Simulation summary

When AlGa2N3 (space group Cmc21, no. 36) is calculated with PBEsol, the lowest optical phonon frequency at Γ (imaginary shown as negative) is 151.5 cm⁻¹, the mean electronic dielectric constant ε∞ is 5.330 and the n∞ (orientational average) is 2.309.
When GaBN2 (space group P3m1) is calculated with LDA, the orientationally averaged effective hole mass (harmonic average) is 0.694 m₀.
When ordered AlAs0.4Sb0.6 (space group I-4m2, no. 119) (+1.5% biaxial strain in the (001) plane) is calculated with PBEsol (remark: without LO-TO splitting), the highest optical phonon frequency at Γ is 344 cm⁻¹.
We ran PBEsol on GdYO3 (space group P3m1, no. 156) and found that its enthalpy of formation is -3.6 eV atom⁻¹.
When Sn6Te5Se (space group Amm2, no. 38) is calculated with rev-vdW-DF2, the enthalpy of formation is -0.3 eV atom⁻¹.
We ran r2SCAN on MnFePt2Ni4 (space group Pmmm) and found that its V/N is 12 Å³ per atom.
We ran PBEsol on VP2O7 (space group P21/c, no. 14) (-2.4% biaxial strain in the (001) plane) and found that its unit cell dimension a is 8.466 Å, its b is 5.010 Å, its cell parameter along the c axis is 13.15 Å, its volumetric mass density is 2.970 g cm⁻³, its average nearest-neighbour interatomic distance is 1.562 Å and its minimum first-shell distance around O is 1.511 Å.
We ran MEAM (force field) on fluorite-type PtAl2 (space group Fm-3m) (+1% biaxial strain in the (001) plane) and found that its total energy per atom referenced to zero strain is -1.909 meV per atom and its half-trace of the in-plane stress tensor (compression negative) is -1.175 GPa.
We ran SevenNet-l3i5 (machine-learned potential) on a freestanding sheet of NaSbSeTe (-2.4% uniaxial strain along a shortest lattice vector) and found that its total energy per atom referenced to zero strain is 1.884 meV per atom and its in-plane uniaxial stress (+ tensile, − compressive) is -1.059 N/m.
When cinnabar HgTe is calculated with r2SCAN, the elastic stiffness constant C13 is 9.16 GPa, the elastic stiffness constant C33 is 36.06 GPa, the elastic stiffness constant C44 is 14.91 GPa, the Hill-averaged Poisson ratio is 0.214, the vL (polycrystal) is 1.802 km s⁻¹ and the aggregate shear-wave velocity VS is 1.087 km s⁻¹. In experiments on HgTe (F-43m), the Poisson's ratio is 0.344 (isotropic average of measured elastic constants) and the longitudinal speed of sound is 2.76 km/s (298 K).
We ran SevenNet-l3i5 (machine-learned potential) on layered alpha-LiAlO2 (-2.4% biaxial strain in the (0001) plane) and found that its V/N is 8 Å³ per atom. Measurements on unstrained LiAlO2 (P41212) find a volume of 10.52 Å³/atom (diffraction).
When Fe6PtAu (space group P4/mmm, no. 123) is calculated with MACE-MPA-0 (machine-learned potential), the lowest optical phonon frequency at Γ (imaginary shown as negative) is 81.42 cm⁻¹.